AgIrRh4Ni2Al8 (space group Imm2) / PET-OMat-S (machine-learned potential) / energy of formation: -0.8 eV per atom
rhombohedral AuRbF₆ (space group No. 166) / r²SCAN (remark: doubtful: two programs disagree under PBEsol) / hole mass (harmonic mean over directions): 3.963 m_e
hexagonal InS (space group No. 194), at 8 GPa / r²SCAN+D3(BJ) (remark: doubtful) / mean electron mass: 0.47 electron masses [observed: InS (orthorhombic, Pnnm) at ambient pressure: electron mass = 0.4 m_e]
orthorhombic C₂Cl₂FNS (space group No. 19) / HSE06+D3 / longest distance from Cl to its first shell of neighbours: 1.749 Å
C40 TiSi₂, +0.5% uniaxial strain along [1-100] / GGA-PBEsol / volume: 14 Å³ per atom [observed: unstrained TiSi2 (Fddd): volume = 14.14 Å³/atom (diffraction)]
Y3PdMg2 (space group P4/mmm) / r²SCAN / reflectance at 589 nm: 50.14 % / refractive index at 589 nm: 2.224 / extinction coefficient at 589 nm: 2.729 / refractive index at 193 nm: 1.102 / extinction coefficient at 193 nm: 2.043
hexagonal HfN (space group No. 189), +1.5% biaxial strain in the (0001) plane / SOGGA / volume: 13 Å³ per atom [observed: unstrained HfN (Fm-3m): volume = 11.53 Å³/atom (diffraction)]
rutile VO2 (space group P42/mnm), +3% shear strain between [001] and [100] / BEEF-vdW / net moment: 0.3 μB per atom
tetragonal Ge₂Cu₃ZnO₆ (space group No. 99), on the lattice of Ge2Sn3ZnO6 / rVV10 / density of states within about 0.4 eV of the Fermi level: 0.303 states/eV per atom / spin polarisation near the Fermi level: -7.21 %
rhombohedral CClN (space group No. 160) / HISS+SOC / theoretical smallest direct gap: 8.401 eV
monoclinic C₂H₅O₃Re (space group No. 14), at 4.5 GPa / rVV10 / mean electron mass: 2.83 electron masses
Pb2HgTe2Cl2 (space group C2/m) / DFT-LDA / energy of formation: -0.7 eV per atom
monoclinic Ga₄N₃P (space group No. 8) / HSE / theoretical band gap: 0.5 eV
monoclinic Sn₄Cu₃Ag₉ (space group No. 6), -1.5% biaxial strain in the (010) plane / GGA-PBEsol / density of states within about 0.4 eV of the Fermi level: 0.242 states/eV per atom / mean in-plane stress, positive in tension: -2.397 GPa
rhombohedral Ga₄In₃Sb₃As₄ (space group No. 160), at 6 GPa / SevenNet-0 (machine-learned potential) / volume: 26 Å³ per atom
cubic NbHfPb₂O₆ (space group No. 225) / DFT-LDA / lowest optical phonon at the zone centre (negative if imaginary): -88.63 cm⁻¹